First-principles data

| formula | space group | system | measured | theory | remark | result |
|---|---|---|---|---|---|---|
| VCoAs | - | slab cut parallel to the (110) plane, about 8 Å thick (on the ordered crystal's own axes), with Ru for the outermost Co | - | PBEsol | - | WF 4.59 eV |
| Zn$_4$S$_3$Te | Cm, #8 | - | - | PBEsol | - | calculated largest gap near E$_F$ 0.858 eV; calculated occupied-unoccupied gap 0.858 eV |
| CdHg$_2$Zn$_2$Te$_5$ | Cm, #8 | neutral v$_{\mathrm{Te}}$ center (site 4 of 5), 30-atom cell | - | HSE06 | - | calculated largest gap near E$_F$ 0.763 eV; calculated occupied-unoccupied gap 0.763 eV |
| NpSeO$_5$ | - | 2D form | - | HSE06 | doubtful: the cell isn't fully relaxed | CBM depth below vacuum 4.63 eV |
| ilmenite CdSnO3 | R-3 | Be substituting for Sn, 1 in 8 | - | r²SCAN | - | unit-cell edge length a 5.414 Å; c-axis lattice parameter 15.18 Å; average distance from the dopant site to its 6 nearest neighbors 2.314 Å; relative change in volume per atom -1.177 % |
| FeSi2 | P4/mmm | (101) surface, 9.5 Å film | bulk FeSi2 (β, Cmce): band gap = 0.85 eV (direct) | HSE06 | - | calculated VBM–CBM gap 0.00 eV |
| Ca$_3$TaN$_3$ | Cmcm, #63 | (001) face, 10.2 Å film | - | N12 | - | VBM depth below vacuum 2.81 eV |
| Hf$_2$GeSb | P6$_3$/mmc, #194 | neutral v$_{\mathrm{Ge}}$ center, 32-atom cell | - | r²SCAN | - | average nearest-neighbor outward relaxation at the defect site -0.029 Å; maximum host-atom displacement Δr$_{max}$ 0.060 Å |
| PtGaGe | F-43m, #216 | (110) face, 4.2 Å film | - | PBEsol | - | surface energy σ 1.09 J/m2 |
| SrMg$_3$La$_2$ | P4/mmm, #123 | (110) face, 8.4 Å film | - | HSE06 | - | WF 3.11 eV |
| Be$_3$ZnO$_4$ | I-42m, #121 | (100) face, 6.0 Å film | - | r²SCAN | - | CBM depth below vacuum 6.18 eV |
| HfAuIn | I4/mmm, #139 | - | - | PET-OMat-S (machine-learned potential) | - | single-crystal elastic constant C44 11.76 GPa; Poisson's ratio (Hill) 0.369; isotropic aggregate V$_P$ 2.967 km/s; S-wave velocity of the polycrystalline material 1.352 km/s; Θ$_D$ (elastic) 161.1 K |
| scandium aluminate | P2$_1$/m, #11 | - | - | HSE06 | - | calculated E$_g$ (direct) 7.004 eV |
| V3Mn2Co | P4/mmm | (110) surface, 4.0 Å film | - | r²SCAN | doubtful | net magnetic moment μ 0.10 μ_B/atom |
| SnGeN$_2$ | Ima2, #46 | - | - | HSE06 | - | calculated largest gap near E$_F$ 1.222 eV; calculated occupied-unoccupied gap 1.222 eV |
| copper gallium telluride | Fdd2, #43 | - | CuGaTe2 (I-42d): hole mass = 0.65 m_e (powder, doped, 300 K, density-of-states mass from measured Seebeck and Hall data) | PBEsol | - | hole eff. mass (directional harmonic avg.) 0.111 m₀ |
| In$_3$GaS$_6$ | P1, #1 | - | - | HSE03 | - | lowest photon energy hν with α ≥ 10 μm⁻¹ 3.603 eV; R(589 nm) 18.75 %; refractive index at a wavelength of 589 nm 2.527; extinction coefficient at 589 nm 0.021; refractive index at a wavelength of 193 nm 2.437; extinction coefficient at 193 nm 1.470 |
| MnGa4 | R-3m | Cu substituting for Ga, 1 in 24 | - | PBEsol | - | unit-cell edge length a 7.763 Å; c-axis lattice parameter 4.792 Å; average distance from the dopant site to its 2 nearest neighbors 2.458 Å; relative change in volume per atom -0.704 % |
| NaLi3B4C4 | P-6m2 | - | - | r²SCAN | - | formation energy from the elements -0.36 eV per atom |
| L12 TiPt$_3$ | Pm-3m, #221 | Rh$_{\mathrm{Pt}}$ center, 1 in 24 | - | r²SCAN | - | substitution energy E$_{sub}$ -0.16 eV |
| Ge4STe3 | Cm | neutral O interstitial, 32-atom cell, from the pure elements | - | MACE-MPA-0 (machine-learned potential) | - | defect formation energy -1.24 eV |
| PbGe$_3$ | P-4m2, #115 | neutral v$_{\mathrm{Ge}}$ center (next to 2 Ge and 2 Pb), 32-atom cell, Ge-rich | - | PBEsol | - | defect formation energy 0.90 eV |
| Ta$_{11}$Ru | C2/m, #12 | neutral O$_{\mathrm{i}}$ center, 24-atom cell | - | PBEsol | - | N(E) within ~0.4 eV of E$_F$ 0.861 states/eV per atom |
| Ti$_4$Co$_3$NiSi$_4$ | Pm, #6 | - | - | r²SCAN | - | V/N 12.8 Å3/atom |
| CoAl$_4$ | I4/mmm, #139 | Si$_{\mathrm{Al}}$ center (12-fold site), 1 in 36 | - | mBEEF | - | N(E) within ~0.4 eV of E$_F$ 0.413 states/eV per atom |
| molybdenum ditelluride | P6$_3$mc, #186 | - | MoTe2 (P63/mmc): volume = 24.96 Å³/atom (diffraction) | rVV10 | - | V/N 26.9 Å3/atom |
| YTi2Rh2 | I4/mmm | - | - | r²SCAN+SOC | - | N(E) within ~0.4 eV of E$_F$ 0.869 states/eV per atom |
| CMoN2Ta2 | Pm, #6 | - | - | LDA | - | N(E) within ~0.4 eV of E$_F$ 0.208 states/eV per atom |
| Cd4SnGeO8 | C2/m | neutral O vacancy (next to 3 Cd and 1 Sn), 28-atom cell, from the pure elements | - | HSE06 | - | defect formation energy 3.11 eV |
| Sr2RuCo3Ge4 | C222 | Pb substituting for Ge (next to 4 Co), 1 in 12 | - | HSE06 | - | N(E) within ~0.4 eV of E$_F$ 0.282 states/eV per atom |
| ZrNb$_3$Ta$_2$Au$_4$ | Amm2, #38 | - | - | HSE06 | - | formation energy from the elements -0.22 eV per atom |
| Ta$_2$NbVN$_4$ | P-6m2, #187 | Mn$_{\mathrm{V}}$ center, 1 in 4 | - | PBEsol+DMFT | - | largest long-lived d-shell local moment in the paramagnetic state 3.490 Bohr magnetons; max. instantaneous d moment 3.729 Bohr magnetons |